First-principles data

In<sub>3</sub>AlN<sub>3</sub>Sb (space group Pmm2) / PET-OMat-S (machine-learned potential) / volume 18.5 Å³ per atom
AlAs (aluminum arsenide), +1.5% axial strain in the [110] direction / LAK / volume 23.7 Å³ per atom; vs experimental value: unstrained AlAs (F-43m): volume = 22.67 Å³/atom (diffraction)